Simulation summary

| formula | symmetry | case | theory | remark | result | measured |
|---|---|---|---|---|---|---|
| CaCu5-type YCo5 | - | -1% uniaxial strain along [11-20] | PBEsol | - | volume per atom 13 Å³ per atom | unstrained YCo5 (P6/mmm): volume = 14.06 Å³/atom (diffraction) |
| tetragonal URuGa5 | P4/mmm, No. 123 | +3.6% shear strain between [110] and [001] | r2SCAN | not the ground state; doubtful | shear stress τ 2.728 GPa | - |